First-principles data

## Sc3GaO6 (P-3m1), lattice fixed to that of Sc3InO6
evGW@r²SCAN results
calculated smallest valence-to-conduction band gap at the same k-point: 4.325 eV

## ordered W0.5Mo0.5Se2 (Cm)
GLLB-SC results
calculated smallest valence-to-conduction band gap at the same k-point: 1.815 eV
observed: W0.5Mo0.5Se2 (alloy, P63/mmc): smallest direct gap 1.6 eV (80 K, reflectance)

## SrBi2O4 (R-3m)
DD-r²SCANH results
calculated smallest valence-to-conduction band gap at the same k-point: 4.324 eV

## wurtzite GaP (P63mc), -1.5% biaxial strain in the (11-20) plane
MGGAC results
calculated smallest valence-to-conduction band gap at the same k-point: 2.258 eV
observed: GaP (wurtzite, P63mc): band gap 2.13 eV (nanostructure, 4 K)

## In7PAs6 (R3m), -2% uniaxial deformation along [11-20]
DFT-HSE06 results
calculated smallest valence-to-conduction band gap at the same k-point: 0.412 eV
ΔE vs. the undeformed cell: 3.022 meV atom⁻¹
σ (uniaxial, tension positive): -1.731 GPa

## ordered Ag2AuTa0.5Nb0.5S4 (P-4m2), -3% isotropic strain within the (001) plane
RS-DDH results
calculated smallest valence-to-conduction band gap at the same k-point: 2.953 eV

## ScAlN2 (P-4m2), -2% biaxial strain in the (001) plane
TASK results
calculated smallest valence-to-conduction band gap at the same k-point: 4.149 eV

## InSb (indium antimonide) (P4_2/mnm)
DFT-r2SCAN results
remark: doubtful: the gap is so narrow that the bands may be crossed or inverted
calculated smallest valence-to-conduction band gap at the same k-point: 0.090 eV
observed: InSb (zincblende, F-43m): band gap 0.18 eV (298 K)

## ordered Ge0.75Sn0.25O2 (P2/m)
DFT-HSE06 results
calculated smallest valence-to-conduction band gap at the same k-point: 3.224 eV

## SiCl3 (R-3), 8 GPa
rVV10 results
calculated smallest valence-to-conduction band gap at the same k-point: 4.692 eV

## Cs2Al2P2S (C2/m), -1% isotropic strain within the (001) plane
DFT-HSE06 results
calculated smallest valence-to-conduction band gap at the same k-point: 2.801 eV
ΔE vs. the undeformed cell: 1.459 meV atom⁻¹
⟨σ∥⟩ (tension positive): -0.853 GPa

## AcScTeO6 (P312), -1% uniaxial deformation along [0001]
DFT-HSE06 results
calculated smallest valence-to-conduction band gap at the same k-point: 4.870 eV
ΔE vs. the undeformed cell: 0.549 meV atom⁻¹
σ (uniaxial, tension positive): -1.191 GPa

## Ba5AsP7 (Cm)
DFT-HSE06 results
calculated smallest valence-to-conduction band gap at the same k-point: 1.716 eV

## ordered CdSe0.6Te0.4 (Imm2), lattice fixed to that of Hg5Se3Te2
M08-SO results
calculated smallest valence-to-conduction band gap at the same k-point: 2.475 eV
observed: CdSe0.6Te0.4 (hexagonal, P63mc): band gap 1.55 eV (film, optical absorption)

## ZrPtSSe3 (P3m1), (0001) biaxial strain, ε∥ = +2.25%, ε⊥ = 0
HSE06+D3(BJ) results
calculated smallest valence-to-conduction band gap at the same k-point: 0.938 eV
ΔE vs. the undeformed cell: 13.13 meV atom⁻¹
⟨σ∥⟩ (tension positive): 4.184 GPa

## In2SSe2 (R-3m)
DD-RSH-CAM results
calculated smallest valence-to-conduction band gap at the same k-point: 1.571 eV

## KRbIn2As2O (Cm)
r²SCANh results
calculated smallest valence-to-conduction band gap at the same k-point: 1.714 eV

## KMgVO4 (potassium magnesium vanadate) (Cmcm)
DFT-r2SCAN results
calculated smallest valence-to-conduction band gap at the same k-point: 3.905 eV

## Ge5Si3 (Pm), +2.4% biaxial strain in the (001) plane
Hartree-Fock results
remark: doubtful
calculated smallest valence-to-conduction band gap at the same k-point: 5.674 eV

## stannite Cu2HgGeS4 (I-42m), +1.12% shear strain between [001] and [110]
DFT-HSE06 results
calculated smallest valence-to-conduction band gap at the same k-point: 1.120 eV
observed: unstrained Cu2HgGeS4 (high-temperature orthorhombic, Pmn21): band gap 1.6 eV

## Rb2CuAgZn2Se4 (C2/m), -2.4% uniaxial deformation along [100]
DFT-HSE06 results
calculated smallest valence-to-conduction band gap at the same k-point: 2.824 eV

## AgGaSe2 (AGSe) (P-4m2), +1.6% uniaxial deformation along [110]
DFT-HSE06 results
calculated smallest valence-to-conduction band gap at the same k-point: 0.899 eV
observed: unstrained AgGaSe2 (chalcopyrite, I-42d): band gap 1.74 eV (direct)

## AuGaS2 (Cc)
TPSSh results
calculated smallest valence-to-conduction band gap at the same k-point: 2.470 eV

## SnZnSe2 (R3m), 2 GPa
vdW-DF2 results
calculated smallest valence-to-conduction band gap at the same k-point: 0.773 eV